{"compound": "EuMn2Sb2", "space_group": "P-3m1", "method": "r²SCAN+rVV10", "shear elastic modulus [GPa]": 28.1, "Young modulus [GPa]": 70.4, "Poisson coefficient": 0.25, "density [g/cc]": 6.29, "bulk modulus [GPa]": 47.0, "universal elastic anisotropy (AU)": 0.57}
{"compound": "Ti2VPtC", "space_group": "P4/mmm", "method": "r²SCAN", "shear elastic modulus [GPa]": 109, "Young modulus [GPa]": 276, "Poisson coefficient": 0.27, "density [g/cc]": 8.63, "bulk modulus [GPa]": 203, "universal elastic anisotropy (AU)": 0.50}
{"compound": "MgPd14Sn", "space_group": "P4/mmm", "method": "r²SCAN", "shear elastic modulus [GPa]": 46.6, "Young modulus [GPa]": 128, "Poisson coefficient": 0.38, "density [g/cc]": 11.1, "bulk modulus [GPa]": 171, "universal elastic anisotropy (AU)": 1.8}
{"compound": "Ag2P3", "space_group": "C2/m", "method": "r²SCAN", "shear elastic modulus [GPa]": 20.9, "Young modulus [GPa]": 57.4, "Poisson coefficient": 0.37, "density [g/cc]": 5.24, "bulk modulus [GPa]": 70.8, "universal elastic anisotropy (AU)": 7.0, "lab value": "Ag2P3 (phase not stated): density = 4.63 g/cm³ (293 K)"}
{"compound": "Y2Al3", "space_group": "Fdd2", "method": "r²SCAN", "shear elastic modulus [GPa]": 46.8, "Young modulus [GPa]": 116, "Poisson coefficient": 0.24, "density [g/cc]": 3.81, "bulk modulus [GPa]": 74.0, "universal elastic anisotropy (AU)": 0.13}
{"compound": "MnSnO3", "space_group": "Pnma", "method": "r²SCAN+U", "shear elastic modulus [GPa]": 83.5, "Young modulus [GPa]": 217, "Poisson coefficient": 0.30, "density [g/cc]": 6.41, "bulk modulus [GPa]": 181, "universal elastic anisotropy (AU)": 0.05, "lab value": "bulk modulus = 196 GPa (perovskite structure, powder, isothermal, zero-pressure value from 7-20 GPa data, derivative assumed 4, static compression)"}
{"compound": "SrAg4Al4", "space_group": "I4/m", "method": "r²SCAN", "shear elastic modulus [GPa]": 29.5, "Young modulus [GPa]": 77.8, "Poisson coefficient": 0.32, "density [g/cc]": 5.52, "bulk modulus [GPa]": 72.0, "universal elastic anisotropy (AU)": 5.0}
{"compound": "Mo3Cr3Ge2", "space_group": "Pmm2", "method": "r²SCAN", "shear elastic modulus [GPa]": 109, "Young modulus [GPa]": 267, "Poisson coefficient": 0.23, "density [g/cc]": 8.69, "bulk modulus [GPa]": 165, "universal elastic anisotropy (AU)": 0.12}
{"compound": "Hf2FeIr2CuGa2", "space_group": "P-4m2", "method": "r²SCAN", "shear elastic modulus [GPa]": 48.8, "Young modulus [GPa]": 134, "Poisson coefficient": 0.38, "density [g/cc]": 13.7, "bulk modulus [GPa]": 180, "universal elastic anisotropy (AU)": 1.6}
{"compound": "LaBi2TaO7", "space_group": "Imma", "method": "r²SCAN", "shear elastic modulus [GPa]": 68.7, "Young modulus [GPa]": 178, "Poisson coefficient": 0.30, "density [g/cc]": 8.57, "bulk modulus [GPa]": 138, "universal elastic anisotropy (AU)": 0.53}
{"compound": "CuAuO2", "space_group": "R-3m", "method": "r²SCAN", "shear elastic modulus [GPa]": 51.9, "Young modulus [GPa]": 141, "Poisson coefficient": 0.36, "density [g/cc]": 10.4, "bulk modulus [GPa]": 160, "universal elastic anisotropy (AU)": 1.7}
{"compound": "Nb3Fe8Ir", "space_group": "P3m1", "method": "r²SCAN", "shear elastic modulus [GPa]": 84.2, "Young modulus [GPa]": 218, "Poisson coefficient": 0.29, "density [g/cc]": 9.52, "bulk modulus [GPa]": 175, "universal elastic anisotropy (AU)": 0.16}
{"compound": "TiCuSi2", "space_group": "P4/nmm", "method": "r²SCAN", "shear elastic modulus [GPa]": 99.0, "Young modulus [GPa]": 241, "Poisson coefficient": 0.21, "density [g/cc]": 5.12, "bulk modulus [GPa]": 139, "universal elastic anisotropy (AU)": 0.37}
{"compound": "NiZn6", "space_group": "Cmcm", "method": "r²SCAN", "shear elastic modulus [GPa]": 43.7, "Young modulus [GPa]": 115, "Poisson coefficient": 0.31, "density [g/cc]": 7.72, "bulk modulus [GPa]": 100, "universal elastic anisotropy (AU)": 0.49}
{"compound": "LaMgCu2Ga2", "space_group": "P-3m1", "method": "r²SCAN", "shear elastic modulus [GPa]": 45.9, "Young modulus [GPa]": 116, "Poisson coefficient": 0.26, "density [g/cc]": 6.31, "bulk modulus [GPa]": 81.3, "universal elastic anisotropy (AU)": 0.31}
{"compound": "KLiN2H4S2O6", "space_group": "P21", "method": "r²SCAN", "shear elastic modulus [GPa]": 13.7, "Young modulus [GPa]": 34.8, "Poisson coefficient": 0.27, "density [g/cc]": 2.12, "bulk modulus [GPa]": 24.5, "universal elastic anisotropy (AU)": 0.12}
{"compound": "Ba6SnNb4O18", "space_group": "R-3m", "method": "r²SCAN", "shear elastic modulus [GPa]": 66.3, "Young modulus [GPa]": 169, "Poisson coefficient": 0.28, "density [g/cc]": 6.39, "bulk modulus [GPa]": 126, "universal elastic anisotropy (AU)": 0.47}
{"compound": "MnFeNiSn", "space_group": "F-43m", "method": "r²SCAN", "shear elastic modulus [GPa]": 70.8, "Young modulus [GPa]": 182, "Poisson coefficient": 0.29, "density [g/cc]": 8.72, "bulk modulus [GPa]": 144, "universal elastic anisotropy (AU)": 1.0}
{"compound": "Sr3RhO6", "space_group": "R-3", "method": "r²SCAN", "shear elastic modulus [GPa]": 33.3, "Young modulus [GPa]": 89.6, "Poisson coefficient": 0.35, "density [g/cc]": 4.85, "bulk modulus [GPa]": 97.0, "universal elastic anisotropy (AU)": 0.40}
{"compound": "La2TeF4", "space_group": "R-3m", "method": "r²SCAN", "shear elastic modulus [GPa]": 42.3, "Young modulus [GPa]": 110, "Poisson coefficient": 0.30, "density [g/cc]": 6.31, "bulk modulus [GPa]": 90.4, "universal elastic anisotropy (AU)": 0.63}
{"compound": "La3PdIn5", "space_group": "P-62m", "method": "r²SCAN", "shear elastic modulus [GPa]": 36.4, "Young modulus [GPa]": 91.2, "Poisson coefficient": 0.25, "density [g/cc]": 7.50, "bulk modulus [GPa]": 62.0, "universal elastic anisotropy (AU)": 0.47}
{"compound": "NiAs-type manganese arsenide", "method": "r²SCAN", "shear elastic modulus [GPa]": 44.5, "Young modulus [GPa]": 110, "Poisson coefficient": 0.24, "density [g/cc]": 6.22, "bulk modulus [GPa]": 69.6, "universal elastic anisotropy (AU)": 0.33, "lab value": "density = 6.17 g/cm³ (powder, 293 K), bulk modulus = 28.8 GPa (single crystal, Reuss value from compliances measured by Dörfler and Bärner)"}
{"compound": "BaCrS3", "space_group": "Pnma", "method": "r²SCAN", "shear elastic modulus [GPa]": 10.3, "Young modulus [GPa]": 28.8, "Poisson coefficient": 0.40, "density [g/cc]": 4.29, "bulk modulus [GPa]": 48.7, "universal elastic anisotropy (AU)": 18}
{"compound": "Cu3Ti3S8", "space_group": "R-3m", "method": "r²SCAN", "shear elastic modulus [GPa]": 28.2, "Young modulus [GPa]": 76.9, "Poisson coefficient": 0.37, "density [g/cc]": 3.97, "bulk modulus [GPa]": 95.3, "universal elastic anisotropy (AU)": 1.9}